| Crystal | Space group | System | measured | Functional | Remark | Result |
|---|---|---|---|---|---|---|
| tetragonal IrNi6Ag | #123 | - | - | DFT-PBEsol | - | density of states within about 0.2 eV of the Fermi energy 1.659 states/eV per atom; spin polarization near the Fermi level -22.57 %; largest on-site spin moment 0.448 Bohr magnetons |
| orthorhombic TaCoSi | #63 | - | - | DFT-PBEsol | - | density of states within about 0.2 eV of the Fermi energy 0.606 states/eV per atom; polycrystalline shear modulus in the Voigt-Reuss-Hill approximation 145.4 GPa; VRH-averaged elastic modulus E 365.3 GPa; total-energy difference E − E_Pnma 82.38 meV/atom; polycrystalline Poisson's ratio ν (Hill average) 0.256; v_L (polycrystal) 6.235 km s⁻¹ |
| tetragonal barium molybdate | #141 | - | BaMoO4 (I41/a): volume 16.67 Å³/atom (298 K, diffraction) | r2SCAN+rVV10 | - | average volume per atom 18.8 Å³ per atom |
| NaAgRuCl6 | P312 | - | - | DFT-PBEsol | - | largest on-site spin moment 1.154 Bohr magnetons |
| tetragonal Mg2Hg2ZnTe5 | #119 | +2% biaxial strain in the (001) plane | - | OFR2 | - | CBM effective mass 0.09 m₀ |
| HfSnS4 | C2/m | - | - | RPA@r2SCAN | - | E_f -1.17 eV/atom |
| orthorhombic SrMgSi | #62 | - | - | hybrid DFT (HSE06) | - | lattice parameter along the a axis 7.803 angstrom; lattice parameter b 4.587 angstrom; c-axis lattice parameter 8.466 angstrom; crystallographic density D_x 3.069 g/cm3; mean nearest-neighbour distance 2.937 angstrom; shortest bond length from Mg to its first coordination sphere 2.784 angstrom |
| hexagonal YRu3AlSn | #194 | - | - | hybrid DFT (HSE06) | doubtful: it includes the strain energy of another functional's geometry | E_f -0.31 eV/atom |
| hexagonal YAgSi | #194 | - | - | DFT (r2SCAN) | without LO-TO splitting | highest Γ-point phonon frequency 307 cm^-1 |
| hexagonal NaPuCO5 | #194 | +3.6% biaxial strain in the (11-20) plane, other dimensions held | - | hybrid DFT (HSE06) | - | largest on-site spin moment 2.431 Bohr magnetons |
| hexagonal tantalum monocarbide | #189 | - | - | DFT (LDA) | - | density of states within about 0.2 eV of the Fermi energy 0.684 states/eV per atom |
| CdZnSe2 | P3m1 | - | CdZnSe2 (alloy, F-43m): band gap 2.1 eV (experimental value quoted from Adachi's 2009 compilation) | hybrid DFT (HSE06) | - | calculated band gap E_g 1.48 eV |
| orthorhombic Sr2Rh2Co | #71 | - | - | DFT-PBEsol | - | crystallographic density D_x 6.929 g/cm3; mean nearest-neighbour distance 2.724 angstrom; lattice parameter along the a axis 4.139 angstrom; lattice parameter b 5.381 angstrom; c-axis lattice parameter 9.467 angstrom; mean Co-site bond distance (CN = 4) 2.475 angstrom |
| orthorhombic LaYMn4Si4 | #65 | - | - | HISS | - | calculated band gap E_g 0.00 eV |
| Ni3Si | Fm-3m | on the lattice of Mn3Si | - | DFT (LDA) | - | magnetic moment 0.00 μB per atom |
| orthorhombic CrMnSb2O8 | #65 | +2.25% shear strain between [010] and [100] | - | HSEsol | - | calculated band gap E_g 1.86 eV |
| K5AgO2Se | P4/mmm | - | - | hybrid DFT (HSE06) | - | E_f -1.03 eV/atom |
| BaCuSbTe3 | P21/m | - | - | hybrid DFT (HSE06) | - | calculated minimum vertical band gap 1.108 eV |
| monoclinic Hg5SnSTeSe4 | #8 | - | - | hybrid DFT (HSE06) | - | calculated band gap E_g 0.00 eV |
| orthorhombic ZrCrSb | #62 | - | - | MACE-MPA-0 (machine-learned potential) | - | polycrystalline shear modulus in the Voigt-Reuss-Hill approximation 32.28 GPa; VRH-averaged elastic modulus E 88.18 GPa; polycrystalline Poisson's ratio ν (Hill average) 0.366; v_L (polycrystal) 4.529 km s⁻¹; polycrystalline transverse sound velocity 2.084 km s⁻¹; elastic Debye temperature θ_D 258.7 K |
| SrPbZrVO6 | F-43m | - | - | hybrid DFT (HSE06) | - | largest on-site spin moment 1.026 Bohr magnetons |
| orthorhombic Hf2Ti2Mn3Ir | #47 | -0.8% biaxial strain in the (100) plane | - | DFT-PBEsol | - | magnetic moment 0.13 μB per atom |
| C6H14Fe2N4O4Se2 | P-1 | - | - | HISS | doubtful | CBM effective mass 8.50 m₀ |
| NiCdF6 | R-3 | -1% uniaxial strain along [0001] | - | DFT-PBEsol | doubtful | CBM effective mass 3.44 m₀ |